Calculated properties

Formula & Symmetry & System & observed & Method & Remark & Result \\
\hline
ordered Ta0.25Nb0.75W & #65 & +4.5% [001]/[010] shear strain & - & WC & - & density of states N(E) averaged over approximately EF ± 0.2 eV 0.685 states/eV per atom \\
SnWO5 & #107 & - & - & vdW-DF-cx & - & formation enthalpy -1.72 eV atom⁻¹ \\
HgZn2S3 & #156 & (0001) plane strained biaxially by -1% & - & DFT (LDA) & - & hole effective mass (harmonic mean over directions) 0.285 m₀ \\
ordered Ge1.5Si1.5N4 & #174 & biaxially strained by +1.6% in the (0001) plane, cell otherwise fixed & - & HSE06@PBE & - & theoretical smallest valence-to-conduction band gap at the same k-point 4.339 eV \\
Pb2HfSnO6 & #123 & - & - & WC & - & theoretical band-gap energy 2.40 eV \\
GeSc2STe3 & #44 & - & - & DFT-PBE & - & density 4.929 g/cm³; ⟨dNN⟩ 2.752 Å; lattice parameter a 5.738 Å; unit-cell edge length b 5.788 Å; c 11.71 Å; average first-shell bond length around the Sc site 2.829 Å \\
PbSnO2Se & #107 & lattice fixed to that of PbSnO2S & - & optB88-vdW & - & density of states N(E) averaged over approximately EF ± 0.2 eV 0.371 states/eV per atom \\
ordered Ge0.375Si0.625 & #8 & (100) plane strained biaxially by +1.5% & - & GFN1-xTB (tight binding) & - & cell volume per atom 24.2 A^3/atom \\
Hf2ZrTi2N5 & #160 & (0001) plane strained biaxially by -1.5% & - & DFT (LDA) & - & cell volume per atom 10.2 A^3/atom \\
Ba2PbSn3O9 & #123 & under uniaxial strain of +2% in the [100] direction & - & MACE-MPA-0 (machine-learned potential) & - & strain-induced change in total energy 3.421 meV atom⁻¹; uniaxial stress (tension positive) 3.707 GPa \\
CuGaS2 & Ama2 & - & CuGaS2 (chalcopyrite, I-42d): band gap 2.43 eV & DFT (r2SCAN) & - & theoretical band-gap energy 0.00 eV \\
Nb3S4 & #176 & - & - & DFT (r2SCAN) & doubtful & density of states N(E) averaged over approximately EF ± 0.4 eV 0.352 states/eV per atom \\
Hf2ZrO6 & #71 & - & - & DFT-PBE & doubtful: it includes the strain energy of another functional's geometry & formation enthalpy -3.48 eV atom⁻¹ \\
WMoS2Se2 & #187 & - & - & DFT (r2SCAN) & doubtful: it includes the strain energy of another functional's geometry & formation enthalpy -0.80 eV atom⁻¹ \\
GaAl2N3 & #8 & under uniaxial strain of +2% in the [100] direction & GaAl2N3 (alloy, P63mc): band gap 4.87 eV (film, optical transmittance and reflectance) & PBE+D4 & - & theoretical smallest valence-to-conduction band gap at the same k-point 3.088 eV \\
WSeTe & - & sheet, +2.4% biaxial strain in its plane & - & DFT-PBEsol & - & ionization potential (IP) 4.95 eV \\